According to r2SCAN, Co3Pt5 (space group P4/mmm, tetragonal) has a mean linear thermal expansion at 300 K of 11.0 ppm/K, a mean linear thermal expansion from 300 to 1000 K of 11.4 ppm/K, a fully quasi harmonic thermal expansion at 300 K of 11.9 ppm/K, an electrons part of thermal expansion of 0.1 ppm/K, a mean Gruneisen parameter at 300 K of 2.59 and a thermal pressure at 300 K of 7.6 MPa/K.
At the r2SCAN+U level, Mg2VO4 (space group I41/amd) shows a mean linear thermal expansion at 300 K of 6.9 ppm/K, a mean linear thermal expansion from 300 to 1000 K of 8.9 ppm/K, a fully quasi harmonic thermal expansion at 300 K of 7.1 ppm/K, a mean Gruneisen parameter at 300 K of 1.16, a thermal pressure at 300 K of 3.4 MPa/K and a zero point swelling of 0.93 % of volume.
At the r2SCAN level, AgCu2SbS4 (space group I-42m, tetragonal) shows a mean linear thermal expansion at 300 K of 10.6 ppm/K, a mean linear thermal expansion from 300 to 1000 K of 11.6 ppm/K, a fully quasi harmonic thermal expansion at 300 K of 11.3 ppm/K, an electrons part of thermal expansion of 0.1 ppm/K, a mean Gruneisen parameter at 300 K of 1.17 and a thermal pressure at 300 K of 2.2 MPa/K.
According to r2SCAN, Sc4Co7Ge6 (space group Im-3m, cubic) has a mean linear thermal expansion at 300 K of 11.5 ppm/K, a mean linear thermal expansion from 300 to 1000 K of 12.3 ppm/K, a fully quasi harmonic thermal expansion at 300 K of 12.2 ppm/K, an electrons part of thermal expansion of 0.1 ppm/K, a mean Gruneisen parameter at 300 K of 1.72 and a thermal pressure at 300 K of 4.7 MPa/K.
At the r2SCAN+rVV10 level, ordered Hg0.25Cd0.75Te (space group P-43m, cubic) shows a mean linear thermal expansion at 300 K of 4.2 ppm/K, a mean linear thermal expansion from 300 to 1000 K of 4.4 ppm/K, a fully quasi harmonic thermal expansion at 300 K of 4.4 ppm/K, a mean Gruneisen parameter at 300 K of 0.46, a thermal pressure at 300 K of 0.54 MPa/K and a zero point swelling of 0.26 % of volume.
At the r2SCAN level, Ba3V2O3S4 (space group P63) shows a mean linear thermal expansion at 300 K of 14.8 ppm/K, a mean linear thermal expansion from 300 to 1000 K of 15.5 ppm/K, a fully quasi harmonic thermal expansion at 300 K of 16.0 ppm/K, a mean Gruneisen parameter at 300 K of 1.34, a thermal pressure at 300 K of 2.1 MPa/K and a zero point swelling of 0.57 % of volume.
According to r2SCAN, scandium monotelluride (ScTe) (space group P63/mmc, hexagonal) has a mean linear thermal expansion at 300 K of 14.1 ppm/K, a mean linear thermal expansion from 300 to 1000 K of 14.8 ppm/K, a fully quasi harmonic thermal expansion at 300 K of 15.2 ppm/K, an electrons part of thermal expansion of 0.2 ppm/K, a mean Gruneisen parameter at 300 K of 1.76 and a thermal pressure at 300 K of 2.8 MPa/K.
According to r2SCAN, Ni2Zn3Si (space group Fd-3m, cubic) has a mean linear thermal expansion at 300 K of 14.0 ppm/K, a mean linear thermal expansion from 300 to 1000 K of 14.9 ppm/K, a fully quasi harmonic thermal expansion at 300 K of 15.2 ppm/K, an electrons part of thermal expansion of 0.1 ppm/K, a mean Gruneisen parameter at 300 K of 2.01 and a thermal pressure at 300 K of 6.2 MPa/K.
According to r2SCAN+rVV10, GaAlSb2 (space group I-42d) has a mean linear thermal expansion at 300 K of 5.5 ppm/K, a mean linear thermal expansion from 300 to 1000 K of 6.0 ppm/K, a fully quasi harmonic thermal expansion at 300 K of 5.6 ppm/K, a mean Gruneisen parameter at 300 K of 0.69, a thermal pressure at 300 K of 0.92 MPa/K and a zero point swelling of 0.35 % of volume.
According to r2SCAN+U, YCoO3 (space group Pnma) has a mean linear thermal expansion at 300 K of 6.5 ppm/K, a mean linear thermal expansion from 300 to 1000 K of 8.0 ppm/K, a fully quasi harmonic thermal expansion at 300 K of 6.6 ppm/K, a mean Gruneisen parameter at 300 K of 1.37, a thermal pressure at 300 K of 4.1 MPa/K and a zero point swelling of 0.76 % of volume.
According to r2SCAN+rVV10, 3R-molybdenum(IV) sulfide (space group R3m, rhombohedral) has a mean linear thermal expansion at 300 K of 7.5 ppm/K, a mean linear thermal expansion from 300 to 1000 K of 8.2 ppm/K, a fully quasi harmonic thermal expansion at 300 K of 7.9 ppm/K, a mean Gruneisen parameter at 300 K of 0.43, a thermal pressure at 300 K of 0.83 MPa/K and a zero point swelling of 0.42 % of volume. As measured, MoS2 (hexagonal, P63/mmc) has a linear thermal expansion coefficient of 5.84 10⁻⁶/K (polycrystal, 300 to 810 K, pellet, 95% dense).
At the r2SCAN level, Ge3Si (space group P-4m2) shows a mean linear thermal expansion at 300 K of 5.4 ppm/K, a mean linear thermal expansion from 300 to 1000 K of 6.1 ppm/K, a fully quasi harmonic thermal expansion at 300 K of 5.5 ppm/K, a mean Gruneisen parameter at 300 K of 0.75, a thermal pressure at 300 K of 1.2 MPa/K and a zero point swelling of 0.42 % of volume.
According to r2SCAN, SrSiO3 (space group P-1) has a mean linear thermal expansion at 300 K of 8.3 ppm/K, a mean linear thermal expansion from 300 to 1000 K of 9.4 ppm/K, a fully quasi harmonic thermal expansion at 300 K of 8.5 ppm/K, a mean Gruneisen parameter at 300 K of 0.85, a thermal pressure at 300 K of 1.7 MPa/K and a zero point swelling of 0.67 % of volume.
At the r2SCAN+rVV10 level, ordered Sn0.75Ge0.25Te (space group R3m, rhombohedral) shows a mean linear thermal expansion at 300 K of 14.5 ppm/K, a fully quasi harmonic thermal expansion at 300 K of 15.8 ppm/K, a mean Gruneisen parameter at 300 K of 1.19, a thermal pressure at 300 K of 1.5 MPa/K, a zero point swelling of 0.24 % of volume and a volume at 300 K of 31.60 Å³/atom.
According to r2SCAN, L10-ordered MnGa has a mean linear thermal expansion at 300 K of 16.8 ppm/K, a fully quasi harmonic thermal expansion at 300 K of 18.6 ppm/K, an electrons part of thermal expansion of 0.1 ppm/K, a mean Gruneisen parameter at 300 K of 1.73, a thermal pressure at 300 K of 4.8 MPa/K and a zero point swelling of 0.65 % of volume.
At the r2SCAN level, rock-salt scandium mononitride shows a mean linear thermal expansion at 300 K of 7.9 ppm/K, a mean linear thermal expansion from 300 to 1000 K of 9.4 ppm/K, a fully quasi harmonic thermal expansion at 300 K of 8.2 ppm/K, a mean Gruneisen parameter at 300 K of 1.81, a thermal pressure at 300 K of 5.0 MPa/K and a zero point swelling of 0.75 % of volume. As measured, it has a linear thermal expansion coefficient of 8.1 10⁻⁶/K (Debye-Scherrer X-ray diffraction).
According to r2SCAN+rVV10, CdAs2 (space group I4122) has a mean linear thermal expansion at 300 K of 8.2 ppm/K, a mean linear thermal expansion from 300 to 1000 K of 8.5 ppm/K, a fully quasi harmonic thermal expansion at 300 K of 8.5 ppm/K, a mean Gruneisen parameter at 300 K of 0.72, a thermal pressure at 300 K of 1.1 MPa/K and a zero point swelling of 0.32 % of volume.
According to r2SCAN, cubic NiP2 (space group Pa-3) has a mean linear thermal expansion at 300 K of 7.3 ppm/K, a mean linear thermal expansion from 300 to 1000 K of 8.4 ppm/K, a fully quasi harmonic thermal expansion at 300 K of 7.5 ppm/K, an electrons part of thermal expansion of 0.1 ppm/K, a mean Gruneisen parameter at 300 K of 1.31 and a thermal pressure at 300 K of 3.3 MPa/K.
At the r2SCAN level, CrB-type CaSi (space group Cmcm) shows a mean linear thermal expansion at 300 K of 12.9 ppm/K, a mean linear thermal expansion from 300 to 1000 K of 13.8 ppm/K, a fully quasi harmonic thermal expansion at 300 K of 13.7 ppm/K, a mean Gruneisen parameter at 300 K of 1.33, a thermal pressure at 300 K of 2.1 MPa/K and a zero point swelling of 0.64 % of volume.
According to r2SCAN, MAX-phase Ti2GaN has a mean linear thermal expansion at 300 K of 8.0 ppm/K, a mean linear thermal expansion from 300 to 1000 K of 9.3 ppm/K, a fully quasi harmonic thermal expansion at 300 K of 8.3 ppm/K, an electrons part of thermal expansion of 0.1 ppm/K, a mean Gruneisen parameter at 300 K of 1.53 and a thermal pressure at 300 K of 4.0 MPa/K.
At the r2SCAN level, M'-yttrium tantalate shows a mean linear thermal expansion at 300 K of 8.3 ppm/K, a mean linear thermal expansion from 300 to 1000 K of 9.5 ppm/K, a fully quasi harmonic thermal expansion at 300 K of 8.9 ppm/K, a mean Gruneisen parameter at 300 K of 1.40, a thermal pressure at 300 K of 3.6 MPa/K and a zero point swelling of 0.66 % of volume. Experiment gives YTaO4 (C2/c) a linear thermal expansion coefficient of 10 10⁻⁶/K (polycrystal, 298 to 1673 K, push-rod dilatometry).
At the r2SCAN level, 2H-YCuO2 (space group P63/mmc) shows a mean linear thermal expansion at 300 K of 2.5 ppm/K, a mean linear thermal expansion from 300 to 1000 K of 3.7 ppm/K, a fully quasi harmonic thermal expansion at 300 K of 2.6 ppm/K, a mean Gruneisen parameter at 300 K of 0.42, a thermal pressure at 300 K of 0.92 MPa/K and a zero point swelling of 0.55 % of volume.
According to r2SCAN, Nb3Al2C (space group P4132) has a mean linear thermal expansion at 300 K of 6.3 ppm/K, a mean linear thermal expansion from 300 to 1000 K of 7.2 ppm/K, a fully quasi harmonic thermal expansion at 300 K of 6.5 ppm/K, an electrons part of thermal expansion of 0.1 ppm/K, a mean Gruneisen parameter at 300 K of 1.57 and a thermal pressure at 300 K of 3.7 MPa/K.
At the r2SCAN level, Fe2Al3Si (space group Fd-3m, cubic) shows a mean linear thermal expansion at 300 K of 11.1 ppm/K, a mean linear thermal expansion from 300 to 1000 K of 12.0 ppm/K, a fully quasi harmonic thermal expansion at 300 K of 11.7 ppm/K, an electrons part of thermal expansion of -0.2 ppm/K, a mean Gruneisen parameter at 300 K of 1.52 and a thermal pressure at 300 K of 4.3 MPa/K.